cubic NaCu₆O₈ [Fm3̄m] / r2SCAN / compression modulus 139 GPa
orthorhombic BaTi₄O₉ [Pmmn] / r2SCAN / compression modulus 154 GPa
rhombohedral HfZr₂Fe₉ [R3̄m] / r2SCAN / compression modulus 156 GPa
monoclinic GeI₂Br [C2/m] / r2SCAN+rVV10 / compression modulus 9 GPa
BiSbO4 [Pnna] / r2SCAN+rVV10 / compression modulus 129 GPa
cubic MgB₁₂ [Fm3̄m] / r2SCAN+rVV10 / compression modulus 210 GPa
hexagonal LaMg₃Ag₂ [P6/mmm] / r2SCAN / compression modulus 54 GPa
NaGdTi2O6 [Pmn21] / r2SCAN+U / compression modulus 174 GPa
orthorhombic MnCo₅Ga₆ [Immm] / r2SCAN / compression modulus 165 GPa
orthorhombic CdTi₂O₅ [Cmcm] / r2SCAN / compression modulus 173 GPa
monoclinic Sc₈MgC₅ [C2/m] / r2SCAN / compression modulus 90 GPa
triclinic Mn₂Fe₅ [P1̄] / r2SCAN / compression modulus 122 GPa
CuAl7Ti8N16 [P-1] / r2SCAN / compression modulus 269 GPa
baddeleyite-type HfO₂ / LDA / compression modulus 202 GPa [lab value: bulk modulus = 195 GPa (X-ray diffraction under pressure)]
Mg23Al30 [R-3] / r2SCAN / compression modulus 62 GPa
tetragonal Ta₄NiAl [P4/mcc] / r2SCAN / compression modulus 204 GPa